When YGaN2 (P-4m2, tetragonal) is calculated with PBEsol, the calculated VBM–CBM gap is 0.39 eV.

We ran r²SCAN on alpha-Ti (P63/mmc) (-3.6% biaxial strain in the (0001) plane, other dimensions held) (remark: doubtful) and found that its mean Fermi velocity ⟨v_F⟩ is 3.034 10⁵ m/s.

We ran EAM (force field) on NiPtCu2 (I4/mmm, tetragonal) and found that its incompressibility is 181 GPa.

We ran r2SCAN+D3(BJ)-ATM+SOC on YMgGe (P6_3/mmc, hexagonal) and found that its electronic DOS in a window of about ±0.2 eV centered on the Fermi energy is 0.454 states/eV per atom.

We ran PBEsol on W2IrCu (Pmm2) and found that its formation enthalpy is 0.00 eV per atom.

We ran PBE0 on Li3Sb (Fm-3m, cubic) and found that its calculated lowest direct bandgap is 3.949 eV. In the lab, Li3Sb (Fm-3m) shows a smallest direct gap of 3.1 eV (film, optical).

We ran PBEsol on rock-salt YS (Fm-3m, cubic) and found that its volume is 20.3 Å³/atom. As measured, YS (Fm-3m) has a volume of 20.65 Å³/atom (diffraction).

When Al2PSb (P-4m2, tetragonal) (P = 1 GPa) is calculated with PBE+D3 (remark: doubtful), the electron effective mass m* is 0.21 m_e.

When CsBr (Pm-3m) (on the lattice of CsCl) is calculated with PET-OMAD-S (machine-learned potential), the longitudinal sound speed in the polycrystalline material is 3.046 km/s, the transverse sound velocity v_t of the polycrystalline aggregate is 1.692 km/s and the elastic-constant Debye temperature T_D is 173.9 K. In experiments on unstrained CsBr (CsCl type, Pm-3m), the longitudinal speed of sound is 2.491 km/s (single crystal, 286 K, Hill average of single-crystal constants, ultrasonic pulse), the transverse speed of sound is 1.413 km/s (single crystal, 286 K, Hill average of single-crystal constants, ultrasonic pulse) and the Debye temperature is 130 K (calorimetric).

We ran r²SCAN on Mo ([001], [110] shear strain component = +3%) (remark: doubtful) and found that its ΔE vs. the undeformed cell is 4.581 meV/atom.

When Ca2BeN2 (I4/mmm, tetragonal) is calculated with HSE06@PBE, the calculated VBM–CBM gap is 2.16 eV.

We ran LDA on LiPtAl2 (Fm-3m) and found that its electronic DOS in a window of about ±0.2 eV centered on the Fermi energy is 0.236 states/eV per atom and its mean Fermi velocity ⟨v_F⟩ is 10.04 10⁵ m/s.